Simulation summary

We ran PBEsol on HfZrS4 [Cmmm, no. 65] (P = 4 GPa) and found that its volume is 21.5 Å³/atom. We ran optB88-vdW on Pb11Bi [Pmm2, no. 25] (+1.6% strain applied along the [001] axis) and found that its volume is 33.8 Å³/atom. When TaSiGe2 [P-4m2, no. 115] is calculated with LDA (remark: doubtful: the cell isn't fully relaxed), the volume is 22.5 Å³/atom. We ran MACE-MPA-0 (machine-learned potential) on SnGe2SiO8 [Cmmm, no. 65] and found that its volume is 9.9 Å³/atom. In the lab, unstrained MnTe (P63/mmc) shows a volume of 25.70 Å³/atom (300 K, diffraction). We ran PET-OMat-S (machine-learned potential) on α-manganese telluride [P63/mmc, no. 194] (-4.5% strain applied along the [0001] axis) (remark: doubtful: it relaxed to a cell whose proportions differ from the given one's by over 8%) and found that its volume is 22.7 Å³/atom. When WMoS3Se [P3m1, no. 156] is calculated with rev-vdW-DF2, the volume is 18.8 Å³/atom. We ran PBEsol on IrPtO4 [Cmmm] and found that its volume is 10.8 Å³/atom. When GdGa [Cmcm, no. 63] ((001) plane strained biaxially by -0.5%) is calculated with PBEsol, the volume is 23.6 Å³/atom. We ran PBEsol on Y3Sc2InN6 [Cm, no. 8] and found that its volume is 13.0 Å³/atom. We ran PET-OMat-S (machine-learned potential) on IrRhCo2 [Cm] (+1% uniaxial strain along [010]) and found that its volume is 12.7 Å³/atom. We ran r²SCAN+D3(BJ) on chalcopyrite magnesium silicon nitride and found that its volume is 10.4 Å³/atom. When Rb3TaO8 (I-42m) is measured, the volume is 16.76 Å³/atom (diffraction). We ran r²SCAN on Rb3TaO8 [I-42m, no. 121] and found that its volume is 16.8 Å³/atom. When Ba3Ti2ZrO9 [Cmmm] is calculated with PBEsol, the volume is 13.3 Å³/atom. We ran PET-OMat-S (machine-learned potential) on YSc2Al3N6 [C2, no. 5] and found that its volume is 10.7 Å³/atom. We ran PBE on ScAlN2 [R-3m, no. 166] and found that its volume is 10.0 Å³/atom. When Ga3Al2N2As3 [R3m] is calculated with MACE-MPA-0 (machine-learned potential), the volume is 18.2 Å³/atom. As measured, unstrained NiSi (Pnma) has a volume of 12.10 Å³/atom (diffraction). When nickel monosilicide [Pmmn, no. 59] ((100) plane strained biaxially by +2.4%) is calculated with PBEsol, the volume is 11.4 Å³/atom. When GeCSi6 [R3, no. 146] ((0001) plane strained biaxially by -2%) is calculated with r²SCAN, the volume is 15.7 Å³/atom. When HfCo3Al2 [P6/mmm, no. 191] is calculated with revPBE, the volume is 13.9 Å³/atom. When Rb2VNbO6 [Fm-3m, no. 225] is calculated with rSCAN, the volume is 12.4 Å³/atom. We ran SevenNet-0+D3(BJ) (machine-learned potential) on WMoSe2Te2 [P-6m2] and found that its volume is 22.1 Å³/atom. Measurements on Ta2O5 (Pmmm) at ambient pressure find a volume of 12.73 Å³/atom (diffraction). We ran PBE on tantalum pentoxide [Cmmm, no. 65] (P = 2.5 GPa) and found that its volume is 14.0 Å³/atom. When Zn2SSe [P3m1, no. 156] ((0001) plane strained biaxially by +4.5%) is calculated with PET-OMat-S (machine-learned potential), the volume is 23.3 Å³/atom. We ran r²SCAN+D4 on Ga2NP [P-6m2, no. 187] and found that its volume is 17.5 Å³/atom.